formula, symmetry, system, experiment, functional, remark, result
tetragonal Cl5FTiZr, I4mm, -, -, SevenNet-l3i5 (machine-learned potential), not the ground state, highest Γ-point phonon frequency of the simulation cell 381.9 cm⁻¹
monoclinic CdInTi10, C2/m, -, -, HSE12, -, cell volume per atom 17.7 Å3/atom
rhombohedral O12WY6, R-3, -, -, PET-MAD-S 1.6 (machine-learned potential), without LO-TO splitting, highest phonon wavenumber at q = 0 (without LO–TO splitting) 785 cm⁻¹
tetragonal Ge2NbTiY2, P-4m2, -, -, BEEF-vdW, -, calculated bandgap 0.00 eV
tetragonal AgCuSe4SiZn, I-4, "+1% equibiaxial strain in (100), other strain components zero", -, DFT (r2SCAN), -, lowest zone-centre optic mode frequency (negative when imaginary) 48.91 cm⁻¹
BeZn4SeTe4, Imm2, -, -, r2SCAN+SOC, -, calculated lowest direct bandgap 1.750 eV
tetragonal AlBa4Ga4Si3, I-42m, -, -, DFT (r2SCAN), -, theoretical density 4.674 g/cm^3; average nearest-neighbour interatomic distance 2.899 angstrom; a 6.483 angstrom; c-axis lattice parameter 15.88 angstrom; average distance from Al to its 4 nearest neighbors 2.702 angstrom; average distance from Si to its 4 nearest neighbors 2.676 angstrom
tetragonal CHfNTi, I41md, -, -, hybrid DFT (HSE06), -, electronic density of states near the Fermi level (within about 0.2 eV) 0.220 states/eV per atom
cubic Co3Ge, Pm-3m, -, -, OFR2, -, cell volume per atom 10.9 Å3/atom
FeIr3, P4/mmm, +1.5% biaxial strain in the (001) plane, -, DFT (PBEsol), -, cell volume per atom 13.6 Å3/atom
hexagonal Co2In3Ti3, P-62m, -, -, DFT (PBEsol), -, bulk modulus B_0 136 GPa
orthorhombic Br4ClIIn4Rb2, Cmmm, -, -, mBEEF, -, electron effective mass m* 0.46 m₀
NaCl-type scandium monosulfide, -, uniaxial strain ε = -2.25% along [001], "unstrained ScS (Fm-3m): band gap = 0 eV (a metal, no gap)", M06-SX, -, calculated bandgap 0.00 eV
orthorhombic NiOZr3, Cmcm, -, -, MS-B86bl, -, cell volume per atom 16.1 Å3/atom
tetragonal AgAs2In3Te2, P-4m2, -, -, TASK, -, directionally averaged hole effective mass (harmonic mean) 0.125 m₀
GaAsS3Se, P1, -, -, r2SCAN+D3(BJ), -, average ε_∞ 5.762; polarization-averaged long-wavelength refractive index 2.400